Calculated properties

Crystal  Symmetry  System  Theory  Remark  Result  experimental value
tetragonal MgGaAlSe4  I-4, #82  under an applied pressure of 1 GPa  r2SCAN  -  lowest optical phonon at the zone centre (negative if imaginary) 83.85 cm⁻¹; mean electronic relative permittivity 5.422; long-wavelength refractive index (mean over directions) 2.329; birefringence (extraordinary less ordinary index) 0.053  -
rhombohedral Sr3MgPtO6  R-3c, #167  -  LDA  -  lattice constant a 9.477 Å; lattice constant c 11.01 Å; density 6.726 g/cm³; mean distance to the nearest neighbour 2.136 Å; shortest distance from Mg to its first shell of neighbours 2.139 Å; longest distance from Mg to its first shell of neighbours 2.139 Å  a = 9.643, c = 11.111 Å (293 K, diffraction)
monoclinic In2Ga5As2Sb5  Cm, #8  +0.5% (100) biaxial strain  PBEsol  -  energy relative to the unstrained cell 0.389 meV/atom; mean in-plane stress, positive in tension 0.505 GPa  -
TiO2  P3221  +0.8% uniaxial strain along [1-100]  PBEsol+U  -  mean electron mass 1.39 electron masses  unstrained TiO2 (anatase, I41/amd): electron mass 1 m_e (approximate)
tetragonal CsRb  P4/mmm, #123  -  SCAN  doubtful: it relaxed to a cell whose proportions differ from the given one's by over 8%  density of states within about 0.2 eV of the Fermi level 1.007 states/eV per atom; mean Fermi velocity 5.224 10⁵ m/s  -
monoclinic HfZr3C2N2  Cm, #8  +1.5% (100) biaxial strain  PBE  -  lattice constant a 10.80 Å; lattice constant b 3.330 Å; lattice constant c 5.768 Å; density 8.202 g/cm³; mean distance to the nearest neighbour 2.322 Å; shortest distance from Zr to its first shell of neighbours 2.326 Å  -
hexagonal SmKO2  P63/mmc, #194  -  PBEsol  -  energy of formation -2.3 eV per atom  -
chalcopyrite NaPN2  -  -  GW (G0W0@PBEsol)  -  calculated smallest direct gap 6.699 eV  -
rhombohedral Ag2SiTeO6  R3, #146  +1.2% (0001) biaxial strain  LDA  -  calculated band gap 0.3 eV  -
orthorhombic Sn3GeO8  Cmmm, #65  uniaxial strain ∥ [001]: -3%, transverse dimensions constant  PET-MAD-S 1.6 (machine-learned potential)  -  energy relative to the unstrained cell 15.77 meV/atom; uniaxial stress, positive in tension -15.21 GPa  -
orthorhombic LiInHf2O6  Pmm2, #25  -  PBE  -  mean electron mass 0.55 electron masses  -
monoclinic Ti3VO8  C2/m, #12  [010] axis strained uniaxially by +3%  PBEsol  -  longest distance from Ti to its first shell of neighbours 1.970 Å; mean transverse strain -1.028 %  -